DFT results

## orthorhombic Cd₃ZnSe₃Te [Pmm2]
WC results
remark: doubtful: it includes the strain energy of another functional's geometry
E_form: -0.52 eV per atom

## Ti3Cu [Pm-3m]
DFT (r2SCAN) results
remark: without LO-TO splitting
highest-frequency Γ mode without LO–TO splitting: 267 1/cm

## Ti₃C₂Si MAX phase, (101̄0) in-plane biaxial strain of +2%
hybrid DFT (HSE06) results
V/N: 12.2 Å³ per atom
experiment: unstrained Ti3C2Si (P63/mmc): volume = 12.06 Å³/atom (diffraction)

## rhombohedral In₄AlN₄As [R3m]
DFT (r2SCAN) results
a: 3.554 Å
unit cell dimension c: 45.45 Å
crystallographic density D_x: 6.185 g/cc
average nearest-neighbor distance: 2.132 Å
shortest Al–X distance (X in the first shell): 1.865 Å
distance from Al to its farthest first-shell neighbor: 2.113 Å

## trigonal Sr₃Fe₃Si₂SbO₁₄ [P321], parallel spins
hybrid DFT (HSE06) results
highest spin magnetic moment among all atomic sites: 3.850 Bohr magnetons
experiment: Sr3Fe3Si2SbO14 (P321): ordered moment = 4.31 μB (for Fe, 1.8 K, neutron powder diffraction)

## trigonal Ge₂Bi₂S₅ [P3̄m1], (0001) in-plane biaxial strain of +1.2%
r2SCAN+rVV10 results
perpendicular strain ε_⊥ along the (0001) normal: -1.063 %

## hexagonal HfCo₆Ge₆ [P6/mmm]
DFT (r2SCAN) results
V/N: 12.8 Å³ per atom

## Mg7CuO8 [R-3m]
DFT-LDA results
net magnetic moment μ: 0.06 Bohr magnetons per atom

## Ni2Cu [Immm]
DFT-LDA results
E_form: 0.04 eV per atom

## tetragonal Ti₄Ag₃Au₅ [I4mm]
DFT (r2SCAN) results
remark: doubtful: the average over energy may be far from the value at the Fermi level itself, and can even change the other way
electronic density of states near the Fermi level (within about 0.4 eV): 0.401 states/eV per atom

## orthorhombic Co₄Pd₃Ir [Immm]
DFT (PBEsol) results
net magnetic moment μ: 1.07 Bohr magnetons per atom

## Cs2NaInBr6 [Fm-3m]
hybrid DFT (HSE06) results
calculated VBM–CBM gap: 3.11 eV

## tetragonal PtMn [P4/mmm], uniaxial strain ∥ [100]: +0.75%
hybrid DFT (HSE06) results
V/N: 15.3 Å³ per atom
experiment: unstrained PtMn (P4/mmm): volume = 13.79 Å³/atom (diffraction)

## trigonal Cd₂ZnS₂Se [P3m1], at 3 gigapascals
Stillinger-Weber (force field) results
wavenumber of the lowest-lying optical phonon at the Brillouin zone centre (negative if imaginary): 73.94 1/cm

## inverse Heusler Mn2CoSi [F-43m]
OFR2 results
remark: doubtful
V/N: 10.7 Å³ per atom

## tetragonal Mo₂Ru [I4/mmm]
AM05 results
optical reflectance for 589 nm light: 57.94 %
optical constant n at 589 nm: 3.670
extinction coefficient at 589 nm: 3.618
optical constant n at 193 nm: 0.741
extinction coefficient at 193 nm: 3.047